Calculated properties

r2SCAN+rVV10 gives Nb₃S₂ (space group I4/mmm) a formation energy of -0.94 eV/atom.

r2SCAN+D3(BJ) predicts that LuBr₃ (space group P6₃/m) has a volume of 32.2 Å³/atom.

AM05 gives ScPd₂Pb (space group Fm3̄m) a volume of 17.8 Å³/atom.

r2SCAN predicts that MnCoGe (space group P63/mmc) (remark: doubtful) has a formation energy of -0.19 eV/atom.

HSE06 gives ordered Mg₀.₅Cd₀.₂₅Zn₀.₂₅Te (space group I4̄2m) (+2% equibiaxial strain in (001)) a volume of 33.3 Å³/atom.

GLLB-SC gives RbAgSiCl₆ (space group P312) (at 4 GPa) a calculated band gap of 5.53 eV.

PET-OMat-S (machine-learned potential) predicts that La2WO6 (space group C2/m) (remark: without LO-TO splitting) has a highest zone-center phonon frequency of 843 cm-1.

r2SCAN gives MnCrF₆ (space group R3̄) (remark: doubtful) a lattice constant a of 4.968 Å.

LDA predicts that UO₂Br (space group Cmcm) (uniaxially strained by +2.4% along [100]) has a largest spin moment on one atom of 0.979 μB.

PBEsol gives Cs₂SiH₆ (space group Fm3̄m) a volume of 16.1 Å³/atom.

HSE06 gives Mg₃La₃NiPd₂ (space group P6̄2m) a calculated band gap of 0.00 eV.

PBEsol predicts that Fe₃Cu (space group Pm3̄m) has a calculated band gap of 0.00 eV.

PBEsol gives AgCo₄Ni₃ (space group P3m1) a bulk modulus of 210 GPa.

optB88-vdW gives Y₂Cu₂In (space group P4/mbm) (uniaxially strained by +2.4% along [110]) a density of states within about 0.2 eV of the Fermi level of 0.786 states/eV per atom.

PBEsol gives Hg3ZnTe4 (space group Amm2) a density of 7.439 g/cm³, a mean distance to the nearest neighbour of 2.731 Å, a lattice constant a of 4.524 Å, a lattice constant b of 9.061 Å, a lattice constant c of 12.82 Å and a mean distance from the Te site to its 4 nearest neighbours of 2.776 Å.

B1WC predicts that C10H8BrP3O2 (space group P21/m) has a calculated band gap of 3.26 eV.

LDA gives Mo2Mn (space group I4/mmm) (on the lattice of Nb2Mn) a net magnetic moment of 0.34 μB/atom.

rev-vdW-DF2 gives GaBrF (space group P1̄) a calculated band gap of 2.55 eV.

PBEsol gives AgPt₂CoAl₄ (space group Cmmm) a lowest optical phonon at the zone centre (negative if imaginary) of 55.05 cm⁻¹.

r2SCAN gives CdGd₃O (space group R3̄m) (uniaxially strained by -1% along [0001]) a volume of 22.5 Å³/atom.

LDA gives ordered SnTaS₀.₅Se₃.₅ (space group P3m1) (+0.8% equibiaxial strain in (0001)) a density of states within about 0.4 eV of the Fermi level of 0.361 states/eV per atom.

WC predicts that W₃ReMn₈ (space group P3m1) has a density of states within about 0.4 eV of the Fermi level of 1.154 states/eV per atom.

HSE06+D3 gives C₂H₁₈CdN₂O₁₂S₂ (space group P1̄) a lattice constant a of 6.870 Å, a lattice constant b of 7.208 Å, a lattice constant c of 7.349 Å, a density of 2.229 g/cm³, a mean distance to the nearest neighbour of 1.176 Å and a shortest distance from O to its first shell of neighbours of 0.978 Å. As measured, C2H18CdN2O12S2 (P-1) has a = 6.911, b = 7.306, c = 7.363 Å (single crystal, 293 K, single-crystal X-ray diffraction, on the paper's own axes).

HLE17 predicts that CaAg₂S₂ (space group I4₁/amd) (keeping the SrAg₂S₂ lattice) has a calculated band gap of 2.51 eV.

HSE06 predicts that C₂₀H₁₄MnO₁₀ (space group P1̄) has a net magnetic moment of 0.11 μB/atom.

PBEsol+D3(BJ) gives KAu₂As (space group Cmcm) a calculated band gap of 0.81 eV.

HSE12s gives FePt2 (space group I41/amd) (spins alternating (110) planes) a volume of 14.9 Å³/atom.

EAM (force field) gives FeCu₈ (space group I4/mmm) a bulk modulus of 137 GPa.

PET-MAD-S 1.6 (machine-learned potential) predicts that ordered Rb₀.₅Li₀.₅HBrCl (space group C2) (C2 ordered phase, 22% dissimilar pairs) has an energy relative to the C2 order with 67% unlike pairs of 6.052 meV/atom.

r2SCAN+D3(BJ)-ATM gives YGaSnSi (space group P4/mmm) (+1% equibiaxial strain in (110)) an energy relative to the unstrained cell of 1.878 meV/atom and a mean in-plane stress, positive in tension of 1.412 GPa.

PBEsol gives wurtzite-derived Mg₂PN₃ an elastic Debye temperature of 793.4 K.

GAM predicts that ordered K₀.₅Na₀.₅NbSe₃ (space group Cmm2) (remark: doubtful: it relaxed to a cell whose proportions differ from the given one's by over 8%) has a volume of 29.2 Å³/atom.